First-principles data

According to PBEsol, orthorhombic intermetallic ScHf2Nb in Pmm2, #25 ((001) plane strained biaxially by -1%) has an a-axis length of 3.048 angstrom, a unit-cell edge length b of 4.879 angstrom, a c of 5.536 angstrom, a D_calc of 9.980 g/cm3, an average nearest-neighbour interatomic distance of 2.979 angstrom and a minimum distance from Nb to its nearest neighbors of 2.944 angstrom.

At the rev-vdW-DF2 level, orthorhombic tungsten molybdenum sulfide WMo3S8 in Pmm2, #25 ((010) plane strained biaxially by +0.75%) shows a mean atomic volume of 18.1 Å³ per atom.

At the PBE+D3(BJ) level, trigonal titanium tin sulfide TiSnS4 in P3m1, #156 (1.5 GPa) (remark: doubtful: the gap is so narrow that the bands may be inverted) shows an electron effective mass of 0.69 mₑ.

According to r2SCAN, orthorhombic gold aluminum fluoride AuAlF4 in Cmmm, #65 (remark: doubtful: it includes the strain energy of another functional's geometry) has an E_f of -2.59 eV atom⁻¹.

According to PBEsol, Mg2HfSnO6 in P4/mmm has an E_f of -2.10 eV atom⁻¹.

At the PBE level, orthorhombic titanium vanadium niobium oxide TiV2NbO8 in Cmm2, #35 (shear strain of +3% between the [001] and [100] directions) shows a near-Fermi-level density of states (DOS, window half-width ≈ 0.4 eV) of 0.372 states/eV per atom, a DOS spin polarization near E_F of 93.41 %, a largest atomic spin magnetic moment of 1.416 μB, a ΔE vs. the undeformed cell of 3.084 meV per atom and a shearing stress (τ) of 3.029 GPa.

At the MACE-MPA-0 (machine-learned potential) level, ε-niobium nitride in P63/mmc, #194 (initial structure: P63/mmc) shows an E_f of -1.00 eV atom⁻¹. Measurements on NbN (hexagonal) find a formation enthalpy of -56.8 kcal/mol.

According to MACE-MPA-0+D3(BJ) (machine-learned potential), InAlAsSb in Pmm2 (+1.2% uniaxial strain along [001]) has a ΔE vs. the undeformed cell of 0.486 meV per atom and a uniaxial stress (+ tensile, − compressive) of 0.466 GPa.

According to HSE06@PBE, rhombohedral magnesium zinc hafnium oxide MgZnHf2O6 in R3, #146 has a theoretical lowest direct bandgap of 6.436 eV.

According to PBE+D3(BJ), monoclinic WMoS2Se2 in Pm, #6 (+4.5% axial strain in the [100] direction) has a frequency of the lowest Γ-point optical mode (negative values denote imaginary frequencies) of 114.3 cm^-1, a ⟨ε_∞⟩ of 13.78 and an orientationally averaged refractive index in the long-wavelength limit of 3.711.

According to rev-vdW-DF2, monoclinic tin titanium molybdenum telluride SnTiMoTe6 in Cm, #8 (under biaxial strain of +1% in the (001) plane, other dimensions fixed) has a near-Fermi-level density of states (DOS, window half-width ≈ 0.2 eV) of 0.528 states/eV per atom, a ΔE vs. the undeformed cell of 1.469 meV per atom and a mean in-plane normal stress in the tension-positive convention of 0.903 GPa.

According to PBEsol, rhombohedral TaSiC2 in R3m, #160 has an E_f of 0.09 eV atom⁻¹.

According to PBEsol, BaAl2HfO6 in P4/mmm has a hole conductivity effective mass (directional harmonic mean) of 1.997 mₑ.

At the PBE level, Y3InN4 in R-3m (+2.4% biaxial strain in the (0001) plane) shows a theoretical bandgap of 0.99 eV.

At the PBE level, tetragonal CdZn3O2Te2 in P-4m2, #115 (remark: doubtful) shows a near-Fermi-level density of states (DOS, window half-width ≈ 0.2 eV) of 0.045 states/eV per atom.

At the B3LYP level, CdZnO2 in Pmc21 (+3% uniaxial strain along [001]) shows a theoretical bandgap of 1.86 eV.

According to PBE, Ge5SnN8 in R-3m has an electron effective mass of 0.17 mₑ.

According to HSE06@PBE, Si7Ge in P-43m (+2.4% biaxial strain in the (001) plane, other dimensions held) has a theoretical bandgap of 0.90 eV.

At the PET-OMat-S (machine-learned potential) level, tetragonal Fe4SbAs in P4mm, #99 ((110) plane strained biaxially by -1.2%) shows a ΔE vs. the undeformed cell of 2.446 meV per atom and a mean in-plane normal stress in the tension-positive convention of -2.290 GPa.

At the PBE+D3(BJ) level, hcp cadmium in P63/mmc, #194 shows a mean atomic volume of 21.1 Å³ per atom. Experiment gives it a volume of 21.59 Å³/atom (diffraction).

At the MEAM (force field) level, γ-CuTi-type ZrAg shows a mean atomic volume of 20.0 Å³ per atom. In the lab, it shows a volume of 19.85 Å³/atom (diffraction).

At the r2SCAN level, tetragonal silver lithium zinc sulfide AgLiZnS2 in I-4m2, #119 shows an electron effective mass of 0.15 mₑ.

According to PBE+U, NaMn4AgO8 in Pc has an E_f of -1.77 eV atom⁻¹.

At the PBEsol level, orthorhombic Pd2SiGe in Pmc21, #26 (lattice fixed to that of Ni2SiGe) shows a near-Fermi-level density of states (DOS, window half-width ≈ 0.2 eV) of 0.179 states/eV per atom.